First-principles data

[r²SCAN] La2Pd4CuSi3 in P-4m2, No. 115: Drude plasma frequency = 4.26 eV, √⟨v_F²⟩ = 4.98 ×10⁵ m/s, interconnect figure of merit ρλ = 14.7 ×10⁻¹⁶ Ω m², smallest intraband plasma frequency = 3.22 eV, maximum Drude plasma frequency = 4.70 eV, electrical resistivity times electron mean free path (ρ·λ) for transport along the best axis = 12.1 ×10⁻¹⁶ Ω m²
[r2SCAN+rVV10] Nb2SiTe4 in P2_1/c, No. 14: calculated smallest valence-to-conduction band separation at the same k-point = 0.41 eV, calculated band gap with SOC = 0.18 eV; vs measured: Nb2SiTe4 (monoclinic layered, P21/c): band gap 0.39 eV (77 K, scanning tunnelling spectroscopy)
[r²SCAN] Sc3Pd2Zn in P4/mmm, No. 123 (remark: metallic, and in good metals electrons carry most of the heat): electronic part of the thermal conductivity at 300 K derived from the electrical resistivity via the W–F law = 40 W m-1 K-1, B/G ratio = 2.39, longitudinal sound velocity = 5.09 km/s, transverse sound velocity = 2.64 km/s, average elastic wave velocity vm = 2.96 km/s, T_Debye = 336 K, minimum lattice thermal conductivity = 0.84 W m-1 K-1
[r²SCAN] Pd3CuAg2 in Cmmm, No. 65: EFG Vzz (Cu) = -1.25 ×10²¹ V/m², asymmetry parameter of the electric field gradient at Cu = 0.13, absolute value of eQV_zz/h at the copper nucleus = 6.66 MHz, max. NQR freq. (Cu) = 3.34 MHz
[r²SCAN] TaNb5Mo6 in Immm, No. 71: density of electronic states at εF = 0.56 per eV per atom
[r²SCAN] Sr2CuGe2Si in Fmmm, No. 69: formation energy = -0.59 eV per atom
[r²SCAN] Sc2Al in P63/mmc: Drude plasma frequency = 2.88 eV, √⟨v_F²⟩ = 2.70 ×10⁵ m/s, interconnect figure of merit ρλ = 17.4 ×10⁻¹⁶ Ω m², smallest intraband plasma frequency = 2.63 eV, maximum Drude plasma frequency = 3.33 eV, electrical resistivity times electron mean free path (ρ·λ) for transport along the best axis = 13.5 ×10⁻¹⁶ Ω m²
[r²SCAN] Na5NdW4O16 in I4_1/a, No. 88: average volume per atom = 14.7 Å^3/atom
[r²SCAN] RbZnPuF6 in Imma: m(Pu) = 4.42 μ_B
[r²SCAN] LaCuSnS3 in Pnma: electron effective mass mn* (density of states) = 0.96 m0, conduction band effective density of states Nc at 300 K = 2.4e+19 per cm³, energy offset of the second conduction band from the first = 0.00 eV, effective mass of holes = 0.38 m0, hole DOS mass mdh = 0.57 m0, valence-band effective DOS at 300 K = 1.1e+19 per cm³
[r2SCAN+U] Li2NpSnCl8 in P-1, No. 2: avg. Bader vol. (Li) = 3.8 Å³, avg. Bader vol. (Np) = 18.5 Å³, avg. Bader vol. (Sn) = 23.1 Å³, avg. Bader vol. (Cl) = 35.4 Å³
[r²SCAN] Ca2BiIrO6 in R-3: largest magnetic moment from the spin density integrated over an atomic sphere = 0.77 μ_B